First-principles data

formula  symmetry  system  functional  computed smallest direct gap [eV]  measured
CaCd2P2(11-20) surface  P-3m1, trigonal  8.6 Å slab  PBE0@PBE  1.981  bulk CaCd2P2 (P-3m1): band gap = 1.58 eV (powder, photoluminescence)
Li3AlGa2S6  C2, monoclinic  two-dimensional (2D) nanosheet, 2L  HSE06@PBE  3.406  -